DFT results

crystal & symmetry & theory & remark & longitudinal wave speed c$_{L}$ in a polycrystal [km/s] & isotropic aggregate V$_{S}$ [km/s] & θ$_{D}$^el [K] & measured \\
\hline
orthorhombic Ag$_{2}$PdPt$_{5}$ & No. 38 & DFT (PBEsol) & - & 4.194 & 1.905 & 257.4 & - \\
orthorhombic SrPd$_{2}$Pt$_{2}$Ag & No. 44 & DFT (PBEsol) & - & 4.135 & 2.068 & 263.8 & - \\
Nb6IrPt & Pm-3 & DFT (PBEsol) & - & 5.599 & 2.921 & 380.3 & - \\
orthorhombic Zr$_{2}$AlSi$_{2}$ & No. 71 & DFT (PBEsol) & - & 6.974 & 4.033 & 519.5 & - \\
monoclinic ordered NaTlSe$_{2.5}$S$_{0.5}$ & No. 8 & r2SCAN meta-GGA & doubtful: it relaxed to a cell whose proportions differ from the given one's by over 8% & 2.502 & 1.366 & 147.9 & - \\
monoclinic Fe$_{5}$Ir & No. 12 & DFT (PBEsol) & - & 5.569 & 3.019 & 441.6 & - \\
rhombohedral ordered Mg$_{0.25}$Cd$_{0.75}$Se$_{0.25}$S$_{0.75}$ & No. 160 & DFT (PBEsol) & - & 4.237 & 1.944 & 223.2 & - \\
half-Heusler YPtSb & - & PET-OMAD-S (machine-learned potential) & - & 4.250 & 2.329 & 271.0 & longitudinal speed of sound = 4.409 km/s (polycrystal, 92.4% dense, ultrasonic pulse echo), transverse speed of sound = 2.512 km/s (polycrystal, 92.4% dense, ultrasonic pulse echo), Debye temperature = 283 K (polycrystal, 92.4% dense, from elastic constants, from ultrasonic pulse-echo speeds of sound) \\
monoclinic ordered Sc$_{2}$Hf$_{0.5}$Zr$_{0.5}$N$_{2}$ & No. 12 & HSE06 hybrid DFT & - & 7.318 & 4.369 & 597.8 & - \\
cubic HfRhCuAl & No. 216 & MACE-MPA-0 (machine-learned potential) & - & 4.436 & 1.803 & 244.3 & - \\
Ga6SbAs5 & Cm & DFT (PBEsol) & - & 4.585 & 2.672 & 306.4 & - \\
orthorhombic ordered Al$_{0.5}$Ga$_{0.5}$Sb$_{0.25}$As$_{0.75}$ & No. 25 & DFT (PBEsol) & - & 4.986 & 2.842 & 325.1 & - \\
cubic Li$_{2}$BeSi & No. 216 & PET-OMat-S (machine-learned potential) & - & 8.690 & 5.415 & 779.0 & - \\
hcp Sr & No. 194 & DFT (PBEsol) & - & 2.763 & 1.574 & 139.2 & Sr (Fm-3m): transverse speed of sound = 1520 m/s, Debye temperature = 148 K (calorimetric, low temperature); Sr (fcc, Fm-3m): longitudinal speed of sound = 2760 m/s (298 K) \\
orthorhombic ordered Ti$_{2}$BiSb$_{2.5}$As$_{0.5}$ & No. 38 & DFT (PBEsol) & - & 4.491 & 2.558 & 306.6 & - \\
cubic Ba$_{2}$ZnSn & No. 225 & HSE06 hybrid DFT & - & 3.131 & 1.916 & 188.9 & - \\